First-principles data

Q: What does GGA-PBE give for a free-standing 2D crystal of Zr3SeS5 (remark: doubtful: it includes the strain energy of another functional's geometry)?
A: The heat of formation is -1.51 eV/atom.

Task: estimate the HSEsol result for Sr_Ca in CaCdGeP2 (space group P63mc, no. 186) (1 out of 8).
Answer: calculated HOMO-LUMO energy gap ΔEHL 0.074 eV

Task: estimate the r2SCAN+rVV10 result for PtTe (space group R-3m, no. 166).
Answer: electronic DOS in a window of about ±0.4 eV centered on the Fermi energy 0.442 states/eV per atom

Q: What does BLYP give for LuIn3 (space group Pm-3m) (remark: doubtful)?
A: The mean Fermi velocity ⟨vF⟩ is 7.411 10⁵ m/s.

Task: estimate the r2SCAN+D3(BJ) result for aluminium arsenide (AlAs).
Answer: atomic volume 22.6 Å3/atom
In experiments on AlAs (F-43m), the volume is 22.67 Å³/atom (diffraction).

Task: estimate the WC result for a free-standing 2D crystal of ordered TiS0.5TeSe0.5 (remark: doubtful: it includes the strain energy of another functional's geometry).
Answer: mixing energy relative to isostructural Ti2SSe3 and Ti2STe3 sheets 2.258 meV/atom

Q: What does GGA-PBEsol give for the HfNF (100) surface (space group Pmn21, no. 31) (5.0 Å thick)?
A: The conduction band minimum below the vacuum level is 3.74 eV.

Task: estimate the LDA result for a free-standing 2D crystal of CaBiS2F.
Answer: conduction band minimum below the vacuum level 4.61 eV

Q: What does RPBE give for the TiGeSi (110) surface (space group F222, no. 22) (8.5 Å thick)?
A: The calculated band-gap energy is 0.00 eV.

Q: What does optB86b-vdW give for Pt2Al3 (space group P-3m1)?
A: The calculated band-gap energy is 0.00 eV.

Q: What does MACE-MPA-0+D3(BJ) (machine-learned potential) give for Bi substituting for Mo in WMoSe4 (space group P-1) (1 in 4)?
A: The substitution energy E_sub is 4.27 eV.

Q: What does RPBE give for the (11-20) surface plane of scandium orthoaluminate (ScAlO3) (space group R3c, no. 161) (7.6 Å thick)?
A: The ionization potential (IP) is 6.39 eV.

Task: estimate the r2SCAN+D4 result for a free-standing 2D crystal of 4H-cadmium diiodide (number of layers: 3).
Answer: conduction-band effective mass 0.45 m_0

Q: What does vdW-DF-cx give for ordered In0.5Ga0.5P0.75As0.25 (space group Amm2, no. 38)?
A: The atomic volume is 24.1 Å3/atom.

Task: estimate the PBE+rVV10L result for a free-standing 2D crystal of ordered Ta0.5Nb0.5Sn2Se6 (remark: doubtful: it includes the strain energy of another functional's geometry).
Answer: mixing energy relative to isostructural NbSn2Se6 and TaSn2Se6 sheets -0.659 meV/atom

Task: estimate the PET-OMat-S (machine-learned potential) result for Ga5P2NAs2 (space group Pm).
Answer: bulk modulus K 74 GPa

Q: What does optB88-vdW+U give for Mg_Li (site 1 of 3) in Li4MoCrO8 (space group Amm2, no. 38) (1 out of 8)?
A: The calculated largest energy gap near the Fermi level is 1.461 eV and the calculated HOMO-LUMO energy gap ΔEHL is 0.849 eV.

Task: estimate the TPSS result for P_B in AlB2-type tantalum diboride (+0.75% equibiaxial strain parallel to (0001), P doping level 25%).
Answer: electronic DOS in a window of about ±0.4 eV centered on the Fermi energy 0.328 states/eV per atom

Q: What does vdW-DF-cx give for the (010) surface plane of disodium selenate (Na2SeO4) (space group Fddd, no. 70) (5.2 Å thick) (remark: doubtful: it includes the strain energy of another functional's geometry)?
A: The surface energy σ is 0.43 J m⁻².

Q: What does GGA-PBE give for the ordered Ta0.5Nb0.5C (100) surface (space group C2/m, no. 12) (11.0 Å thick)?
A: The work function φ is 4.04 eV.

Q: What does PET-OMat-S (machine-learned potential) give for In2AlGa5 (space group Fmmm) (remark: doubtful: it relaxed to a cell whose proportions differ from the given one's by over 8%)?
A: The heat of formation is 0.05 eV/atom.

Task: estimate the PBE0@PBE result for a free-standing 2D crystal of ordered ZrSe1.5S0.5 (space group Cm, no. 8) (number of layers: 2).
Answer: calculated Eg (direct) 1.913 eV

Task: estimate the LDA result for the ordered InP0.5As0.5 (11-20) surface (space group R3m, no. 160) (8.5 Å thick).
Answer: conduction band minimum below the vacuum level 4.03 eV

Q: What does r²SCAN give for Mg_Sc in C15 ScAl2 (space group Fd-3m, no. 227) (1 out of 8)?
A: The cell parameter a is 7.557 Å, the avg. dopant–NN distance (16 neighbors) is 3.188 Å and the change in cell volume per atom is 0.067 %.

Q: What does AM05 give for C_i^{0} in Ga4C3 (space group R-3m, no. 166) (28-site supercell)?
A: The calculated HOMO-LUMO energy gap ΔEHL is 0.000 eV.

Q: What does PBE+D4 give for a free-standing 2D crystal of ordered InTe0.5Se0.5 (space group R3m, no. 160) (number of layers: 3)?
A: The hole effective mass (harmonic mean over directions) is 1.083 m_0.

Q: What does r2SCAN+rVV10 give for the (010) surface plane of ferroselite (iron diselenide) (17.4 Å thick) (remark: doubtful)?
A: The ionization potential (IP) is 5.08 eV.

Task: estimate the GGA-PBE result for the (001) surface of MnP-type NiSi (space group Pnma) (11.1 Å film).
Answer: electronic DOS in a window of about ±0.2 eV centered on the Fermi energy 0.410 states/eV per atom

Q: What does PW91 give for the YScN2 (110) surface (space group P4/mmm, no. 123) (21.3 Å thick) (remark: doubtful: the gap is so narrow that the bands may be crossed or inverted)?
A: The calculated Eg (direct) is 0.073 eV.

Q: What does GGA-PBE give for Ti_Nb in Li2NbBiO6 (space group R3, no. 146) (1 out of 4)?
A: The substitution energy E_sub is 1.57 eV.

Task: estimate the mBJ result for ordered PbHf0.5Ti0.5O3 (space group I4/m, no. 87) (remark: doubtful).
Answer: conduction-band effective mass 1.12 m_0

Task: estimate the GGA-PBE result for Ta3V3AsP5 (space group Cm, no. 8) (remark: doubtful: it includes the strain energy of another functional's geometry).
Answer: heat of formation -0.81 eV/atom